Computed values

## WSSe in Cm, ultrathin sheet, 1 layer
optB88-vdW results
calculated direct band gap: 1.738 eV
experiment: WSSe (alloy, P63/mmc): optical gap = 1.77 eV (1 layer, micro-photoluminescence peak)

## ordered CdS0.75Se0.25 in Cm
LDA results
calculated direct band gap: 0.636 eV

## Sb4SSe3Te2 in Cm, sheet, 1 layer
HSE06@PBE results
calculated direct band gap: 1.347 eV

## SnSi2O6(001) surface in C2/c, 10.2 Å film
HSE06@PBE results
calculated direct band gap: 3.072 eV

## Li2Sr2CTe(100) surface in Pmn21, 4.1 Å film
LDA results
remark: doubtful: the gap is so narrow that the bands may be crossed or inverted
calculated direct band gap: 0.127 eV

## yttrium aluminum nitride (YAlN2) in P3m1, (11-20) slab, 8.6 Å film
PBE0@PBE results
calculated direct band gap: 3.552 eV

## low cristobalite (SiO2), (001) slab, 7.1 Å film
HSE06@PBE results
calculated direct band gap: 5.443 eV
experiment: bulk SiO2 (P42/mnm): optical gap = 8.75 eV (single crystal, 290 K, optical absorption threshold)

## Ga2AlPAs2 in P3m1
PBE0@PBE results
calculated direct band gap: 2.225 eV

## Al2NP(11-20) surface in P3m1, 5.2 Å film
LDA results
calculated direct band gap: 1.606 eV

## ordered W0.5Mo0.5S2 in Cm
PBE+rVV10L results
calculated direct band gap: 1.440 eV
experiment: W0.5Mo0.5S2 (alloy, P63/mmc): smallest direct gap = 1.86 eV (300 K, A exciton transition energy, exciton binding not added)

## ordered AlP0.25As0.75(010) surface in Cm, 9.9 Å film
r2SCAN results
calculated direct band gap: 2.186 eV

## rock-salt RbBr
PBE0@PBE results
calculated direct band gap: 6.166 eV
experiment: band gap = 7.2 eV (NaCl structure)